First-principles data

* 2H-WSe2 (P63/mmc), neutral F interstitial, 24-atom cell: GFN1-xTB (tight binding) calculated widest band gap in the vicinity of the Fermi level 1.088 eV, calculated energy gap between occupied and unoccupied states 0.000 eV; vs observed: WSe2 (P63/mmc): band gap = 1.2 eV (n-type)
* Sc2MnSe4 (Fd-3m): AM05 calculated widest band gap in the vicinity of the Fermi level 0.445 eV, calculated energy gap between occupied and unoccupied states 0.445 eV
* Mg6S3SeTe2 (Pmm2), neutral Mg vacancy (site 2 of 6), 24-atom cell: HSE06 calculated widest band gap in the vicinity of the Fermi level 2.159 eV, calculated energy gap between occupied and unoccupied states 0.000 eV, net spin magnetisation per cell 2 μ_B, largest single-site spin moment (m_max) 0.236 μ_B
* β-Y2Si2O7, neutral V_Si center, simulation box of 33 atoms: HSE06+D3(BJ)-ATM calculated widest band gap in the vicinity of the Fermi level 2.916 eV, calculated energy gap between occupied and unoccupied states 2.846 eV, net spin magnetisation per cell 4 μ_B, largest single-site spin moment (m_max) 0.903 μ_B
* TeSe5 (P1), neutral Te interstitial, 30-atom cell: PBE0 (remark: doubtful) calculated widest band gap in the vicinity of the Fermi level 1.815 eV, calculated energy gap between occupied and unoccupied states 1.815 eV
* Ba2ZrSnO6 (P4/mmm): r2SCAN calculated widest band gap in the vicinity of the Fermi level 3.967 eV, calculated energy gap between occupied and unoccupied states 3.967 eV; vs observed: BaZr0.5Sn0.5O3 (alloy, Pm-3m): band gap = 4.2 eV (UV-vis diffuse reflectance at room temperature)
* Mo2SSe3 (P-6m2), neutral V_Se center (site 1 of 3), simulation box of 36 atoms: HSE06@PBE calculated widest band gap in the vicinity of the Fermi level 0.710 eV, calculated energy gap between occupied and unoccupied states 0.710 eV
* Sc2H3F3 (R32), S_F center, substitution level 1/12: PBE calculated widest band gap in the vicinity of the Fermi level 1.448 eV, calculated energy gap between occupied and unoccupied states 0.404 eV